formula  symmetry  case  method  remark  result  experiment
B2 WMo  -  -  WC  doubtful: the k-mesh, or the interpolation on it, may be too coarse  ⟨vF⟩ 6.154 10⁵ m/s  -
NiPt  No. 187  -  DFT-PBEsol  doubtful  ⟨vF⟩ 2.448 10⁵ m/s  -
fcc Ag  -  -  DFT-PBE  -  ⟨vF⟩ 13.92 10⁵ m/s; polycrystalline shear modulus in the Voigt-Reuss-Hill approximation 27.98 GPa; VRH-averaged elastic modulus E 76.31 GPa; elastic tensor component C11 113.2 GPa; elastic tensor component C12 83.08 GPa; elastic tensor component C44 42.37 GPa  shear modulus = 27 GPa (approximate), Young's modulus = 78 GPa, C11 = 120 GPa (fcc, single crystal, 298 K), C12 = 94 GPa (single crystal, 300 K), C44 = 46 GPa (single crystal, 300 K)
VMoN2  No. 123  9 GPa  DFT-PBE  doubtful  ⟨vF⟩ 3.990 10⁵ m/s; largest local magnetic moment (spin contribution) 0.399 Bohr magnetons  -
NaEuCd2  No. 123  at the lattice parameters of NaEuTl2  DFT-PBE  doubtful  ⟨vF⟩ 3.377 10⁵ m/s; spin polarisation of the electronic states near the Fermi level 10.13 %  -
L10 NiCu  -  -  DFT-r2SCAN  -  ⟨vF⟩ 3.217 10⁵ m/s  -
L12 Ni3Ge  No. 221  at the lattice parameters of Ni3Si  DFT (LDA)  -  ⟨vF⟩ 1.730 10⁵ m/s; largest local magnetic moment (spin contribution) 0.000 Bohr magnetons  -
α-Zr  No. 194  -  DFT (LDA)  doubtful  ⟨vF⟩ 2.942 10⁵ m/s  -
GaBNP  No. 187  -  r2SCAN+rVV10  -  ⟨vF⟩ 3.082 10⁵ m/s  -
PtS  P63/mmc  -  TPSS  doubtful  ⟨vF⟩ 4.177 10⁵ m/s  -
GePbCSn  No. 156  +3% (0001) biaxial strain  DFT-r2SCAN  doubtful  ⟨vF⟩ 3.407 10⁵ m/s  -
ZrBr  R-3m  -  DFT (LDA)  -  ⟨vF⟩ 1.968 10⁵ m/s  -
bcc Au  -  -  DFT-PBE  -  ⟨vF⟩ 13.82 10⁵ m/s; elastic tensor component C11 133.4 GPa; elastic tensor component C12 142.6 GPa; elastic tensor component C44 54.98 GPa  -
AgF  No. 225  at the lattice parameters of NaF  DFT-PBE  -  ⟨vF⟩ 2.420 10⁵ m/s  -
Pb2Al  No. 139  -  DFT-PBE  doubtful  ⟨vF⟩ 9.017 10⁵ m/s  -
In2PSb  No. 166  -  SCAN  doubtful  ⟨vF⟩ 10.10 10⁵ m/s  -
InGaBi2  No. 115  -  DFT-PBEsol  -  ⟨vF⟩ 6.338 10⁵ m/s  -
La3Sc  Imm2  -  DFT-r2SCAN  -  ⟨vF⟩ 1.934 10⁵ m/s  -
B2 MgPd  -  -  DFT-PBEsol  doubtful  ⟨vF⟩ 6.449 10⁵ m/s  -
HgSb3  No. 221  -  DFT-PBEsol  doubtful  ⟨vF⟩ 6.659 10⁵ m/s  -
Nb2CN  No. 123  [001]–[110] shear strain: +4.5%  optB88-vdW  -  ⟨vF⟩ 7.394 10⁵ m/s; strain energy Es 9.172 meV/atom; shear stress component 5.913 GPa  -
SiGe  No. 194  -  DFT-PBE  -  ⟨vF⟩ 11.68 10⁵ m/s  -
hcp Ni  P63/mmc  -  DFT-r2SCAN  doubtful  ⟨vF⟩ 2.751 10⁵ m/s  -
NiSe  P42/mmc  -3% uniaxial strain along [001]  LDA+SOC  -  ⟨vF⟩ 2.215 10⁵ m/s  -